At the LDA level, MnGa4 [Im-3m] (at 2 GPa) shows a magnetic moment of 0.00 μB/atom. At the OFR2 level, Na2AuCoO4 [Cm] (biaxial ε_∥ = -0.75%, (100) plane) shows a magnetic moment of 0.00 μB/atom. According to PBEsol, CoHgC4N4Se3S [P1] (lattice parameters set to CdHgC4N4Se3S values) has a magnetic moment of 0.21 μB/atom. At the rVV10 level, PbMnBr2I2 [C2/m] (on the lattice of PbCdBr2I2) shows a magnetic moment of 0.83 μB/atom. According to LDA, CoSn2I6 [C2/m] (lattice parameters set to CoPb2I6 values) has a magnetic moment of 0.33 μB/atom. According to HSE06, D022 VPt3 [I4/mmm] (-0.75% [110] uniaxial strain) has a magnetic moment of 0.31 μB/atom. Experimentally, unstrained VPt3 (I4/mmm) has a saturation moment per atom of 0.025 μB (4.2 K, high-field magnetization to 150 kOe). According to r2SCAN, CsScMnCl6 [P312] has a magnetic moment of 0.56 μB/atom. At the PBEsol+SOC level, CuGeF6 [P-1] shows a magnetic moment of 0.12 μB/atom. At the LDA level, Zr3MnO [Pm-3m] (-3% uniaxial strain along [110]) shows a magnetic moment of 0.52 μB/atom. According to rVV10, GdHAt2 [P63/mmc] has a magnetic moment of 1.75 μB/atom. According to BLYP, La2CoNiO6 [R-3] has a magnetic moment of 0.26 μB/atom. At the LDA level, TaIrCoAl [R3m] (biaxial ε_∥ = -3%, (110) plane) shows a magnetic moment of 0.00 μB/atom. At the r2SCAN level, Co3RhO8 [R-3m] (remark: doubtful) shows a magnetic moment of 0.06 μB/atom. According to r2SCAN, LaNi2 [Fd-3m] (on the lattice of LaRh2) has a magnetic moment of 0.00 μB/atom. At the PBEsol level, Ti2PdAg [Fm-3m] (lattice parameters set to Sc2PdAg values) shows a magnetic moment of 0.43 μB/atom. According to WC, ZnMnF6 [R-3] has a magnetic moment of 0.38 μB/atom. Experiment gives ZnMnF6 (R-3) a saturation moment per atom of 0.359 μB (LiSbF6 type, 4.2 K, magnetization vs 1/H). According to r2SCAN, MoFe2Rh [I4/mmm] (remark: doubtful) has a magnetic moment of 1.02 μB/atom. At the vdW-DF level, V2MnIr2Ru [I4mm] shows a magnetic moment of 0.59 μB/atom. According to PBEsol, Y2Co2In [Immm] has a magnetic moment of 0.08 μB/atom. According to OFR2, NaFe2BiO6 [R3] has a magnetic moment of 0.72 μB/atom. At the HSE06 level, Ta2Fe2MoNi [C2/m] shows a magnetic moment of 1.10 μB/atom. At the r2SCAN level, Ag3Co [I4/mmm] (remark: not the ground state) shows a magnetic moment of 0.50 μB/atom. At the HSE06 level, AgFe2IO6 [R3] shows a magnetic moment of 0.00 μB/atom. At the r2SCAN level, Li2RuBr6 [R-3] shows a magnetic moment of 0.22 μB/atom. According to LDA, MnO [P63mc] (remark: not the ground state) has a magnetic moment of 2.45 μB/atom. According to HSE06, Sc5Co4Ni [P4/mmm] (+1.6% uniaxial strain along [100]) (remark: doubtful: the cells may be in different spin or electronic states, so their differences needn't come from the stated change) has a magnetic moment of 0.14 μB/atom. According to r2SCAN, NbMoSe2Te2 [P3m1] has a magnetic moment of 0.00 μB/atom. According to optB88-vdW, BaMoF6 [R-3] has a magnetic moment of 0.25 μB/atom. According to mBEEF, Fe8In [I4/mmm] has a magnetic moment of 2.34 μB/atom. According to HSE06, MnHfBr6 [R-3] has a magnetic moment of 0.00 μB/atom. At the r2SCAN+SOC level, CMn2 [P-3m1] shows a magnetic moment of 1.70 μB/atom. At the BEEF-vdW level, FeIr2Al3 [P4/mmm] shows a magnetic moment of 0.00 μB/atom.